{"formula": "PtNi3Si4", "sg": "Pm", "case": "under biaxial strain of +0.5% in the (001) plane", "xc": "PBEsol", "cell volume per atom [A^3/atom]": 12.7}
{"formula": "YScIn2N4", "sg": "C2", "xc": "PET-OMat-S (machine-learned potential)", "cell volume per atom [A^3/atom]": 13.1}
{"formula": "ordered HgSe0.8Te0.2", "sg": "I-4m2", "case": "uniaxially strained by +1.5% along [100]", "xc": "PBEsol", "cell volume per atom [A^3/atom]": 30.2}
{"formula": "zinc-blende GaAs", "sg": "F-43m", "case": "-1.6% biaxial strain in the (001) plane", "xc": "Tersoff (force field)", "cell volume per atom [A^3/atom]": 22.1, "experiment": "unstrained GaAs (F-43m): volume 22.59 Å³/atom (diffraction)"}
{"formula": "B2 MnPt", "sg": "Pm-3m", "xc": "revTPSS", "remark": "not the ground state", "cell volume per atom [A^3/atom]": 14.7, "experiment": "MnPt (P4/mmm): volume 14.66 Å³/atom (diffraction)"}
{"formula": "ordered Ge0.625Si0.375", "sg": "Cm", "case": "uniaxially strained by -1% along [010]", "xc": "PBE", "cell volume per atom [A^3/atom]": 22.3}
{"formula": "RuIr", "sg": "P-6m2", "xc": "PET-OMat-S (machine-learned potential)", "cell volume per atom [A^3/atom]": 14.1}
{"formula": "GaBNAs", "sg": "P-6m2", "case": "under 1 GPa pressure", "xc": "PET-MAD-S 1.6+D3(BJ) (machine-learned potential)", "cell volume per atom [A^3/atom]": 16.7}
{"formula": "La2O3", "sg": "P6/mmm", "case": "under biaxial strain of -2% in the (0001) plane", "xc": "MACE-MPA-0 (machine-learned potential)", "cell volume per atom [A^3/atom]": 22.2, "experiment": "unstrained La2O3 (Ia-3): volume 18.62 Å³/atom (diffraction)"}
{"formula": "Na3Ag2Cl5", "sg": "C2/m", "xc": "PBE", "cell volume per atom [A^3/atom]": 22.6}
{"formula": "YScAl4N6", "sg": "Cm", "case": "under biaxial strain of +0.75% in the (001) plane", "xc": "PBE", "cell volume per atom [A^3/atom]": 10.3}
{"formula": "NaAgBr2", "sg": "P3m1", "xc": "vdW-DF2", "cell volume per atom [A^3/atom]": 28.0}
{"formula": "ordered ZnSe0.5Te0.5", "sg": "Cm", "xc": "LDA", "cell volume per atom [A^3/atom]": 24.6}
{"formula": "Hf3SiO8", "sg": "Immm", "xc": "revPBE", "cell volume per atom [A^3/atom]": 11.7}
{"formula": "luzonite-type Al0.25Ga0.75As", "xc": "LDA", "cell volume per atom [A^3/atom]": 22.2}
{"formula": "CoPtGe2Si2", "sg": "R-3m", "xc": "RPBE", "cell volume per atom [A^3/atom]": 16.2}
{"formula": "NiAs-type AlAs", "sg": "P6_3/mmc", "xc": "GFN1-xTB (tight binding)", "remark": "doubtful: it relaxed to a cell whose proportions differ from the given one's by over 8%", "cell volume per atom [A^3/atom]": 16.7, "experiment": "AlAs (F-43m): volume 22.67 Å³/atom (diffraction)"}
{"formula": "La2NP", "sg": "R-3m", "case": "under biaxial strain of -3% in the (0001) plane", "xc": "vdW-DF2", "cell volume per atom [A^3/atom]": 23.5}
{"formula": "CoNiB2", "sg": "P4/mmm", "xc": "LDA", "cell volume per atom [A^3/atom]": 7.4}
{"formula": "GaSBr", "sg": "Pmmn", "xc": "vdW-DF-cx", "cell volume per atom [A^3/atom]": 22.4}
{"formula": "ordered Hf0.2Zr0.8O2", "sg": "R-3m", "xc": "PBE", "cell volume per atom [A^3/atom]": 11.1}
{"formula": "ZrNb2MoN4", "sg": "Cm", "case": "under biaxial strain of +2% in the (100) plane", "xc": "r2SCAN", "cell volume per atom [A^3/atom]": 11.4}
{"formula": "LaAuCdCu", "sg": "F-43m", "case": "under 4 GPa pressure", "xc": "PBEsol", "cell volume per atom [A^3/atom]": 20.2}
{"formula": "BiAlN2", "sg": "P4/mmm", "xc": "MACE-MPA-0 (machine-learned potential)", "cell volume per atom [A^3/atom]": 13.9}